Experimentally, Si (Fd-3m) has a shear modulus of 66.5 GPa, a Young's modulus of 170 GPa (single crystal, LSI chip) and a Vickers hardness of 11.7 GPa (175 g load). Experimentally, Si (diamond, Fd-3m) has a Poisson's ratio of 0.27 (single crystal, 300 K). According to LDA, hexagonal diamond Si (P63/mmc) has a shear modulus (Hill average) of 60.59 GPa, a Young's modulus (Hill average) of 149.5 GPa, an energy relative to the diamond structure of 10.89 meV/atom, a Poisson's ratio (Hill average) of 0.234 and a Vickers hardness (empirical estimate) of 9.149 GPa.

At the HSE06 level, a sheet of MoSeTe (remark: doubtful: the step to a band edge, which was taken from another method's bands, may not hold here) shows a calculated band gap of 0.38 eV.

At the r2SCAN+D3(BJ) level, monoclinic Ga<sub>2</sub>Al<sub>2</sub>NP<sub>3</sub> (Pm) (remark: doubtful: it includes the strain energy of another functional's geometry) shows an energy relative to the C2 order of 1.373 meV/atom.

Experimentally, PbHfO3 (perovskite, Pbam) has a band gap of 3.4 eV (optical measurement). According to B3LYP, cubic PbHfO<sub>3</sub> (Pm-3m) has a calculated band gap of 4.00 eV.

According to HSEsol, rhombohedral MgCdSn<sub>2</sub>O<sub>6</sub> (R3) (16 GPa) has a calculated smallest direct gap of 3.668 eV.

At the PBE level, a sheet of WReS3Se (+3% uniaxial strain in its plane, at right angles to a shortest lattice vector) shows a density of states within about 0.2 eV of the Fermi level of 0.525 states/eV per atom, an energy relative to the unstrained cell of 6.502 meV/atom and a uniaxial stress, positive in tension of 2.432 N/m.

At the PBEsol level, L12 Fe<sub>3</sub>Ni (-1.2% equibiaxial strain in (111)) shows a net magnetic moment of 1.43 μB/atom.

According to r2SCAN, Si2CGe (I-42d) (+2% biaxial strain in the (001) plane) has a strain normal to the (001) plane of -1.530 %.

At the r2SCAN level, trigonal Al<sub>3</sub>AsSb<sub>2</sub> (P3m1) (-1.5% equibiaxial strain in (11-20)) (remark: doubtful: it includes the strain energy of another functional's geometry) shows an energy relative to the unstrained cell of -0.706 meV/atom.

According to LDA, eta-Cu<sub>2</sub>In (P6<sub>3</sub>/mmc) has a density of states within about 0.2 eV of the Fermi level of 0.203 states/eV per atom.

According to LDA, rhombohedral GaAlSb<sub>2</sub> (R3m) (-3% equibiaxial strain in (0001)) has a strain normal to the (0001) plane of 1.712 %.

At the PBEsol level, orthorhombic HfSi<sub>3</sub>O<sub>8</sub> (Fmm2) shows a lowest optical phonon at the zone centre (negative if imaginary) of -56.73 cm⁻¹, a mean electronic relative permittivity of 2.138 and a long-wavelength refractive index (mean over directions) of 1.462.

As measured, unstrained SiC (4H, P63mc) has a hole mass of 1 m_e (300 K). At the r2SCAN level, 27R-SiC (R3m) (+3% equibiaxial strain in (0001)) shows a hole mass (harmonic mean over directions) of 0.506 m_e, an energy relative to the unstrained cell of 33.67 meV/atom and a mean in-plane stress, positive in tension of 16.49 GPa.

According to r2SCAN+rVV10, trigonal HfTi<sub>4</sub>Se<sub>10</sub> (P-3m1) (+1.5% equibiaxial strain in (0001)) has a density of states within about 0.4 eV of the Fermi level of 0.221 states/eV per atom.

Experimentally, Si0.5Ge0.5 (diamond-type random alloy, Fd-3m) has a highest zone-centre phonon of 490 cm⁻¹ (film, 300 K, Raman scattering). At the WC level, orthorhombic SiGe (Pmma) (remark: without LO-TO splitting) shows a highest zone-center phonon frequency of 486 cm-1.

Measurements on unstrained WO3 (P21/c) find a band gap of 2.7 eV. At the r2SCAN level, alpha-WO<sub>3</sub> (P4/ncc) ((001) biaxial strain, ε<sub>∥</sub> = +3.6%, ε<sub>⊥</sub> = 0) shows a calculated band gap of 0.86 eV.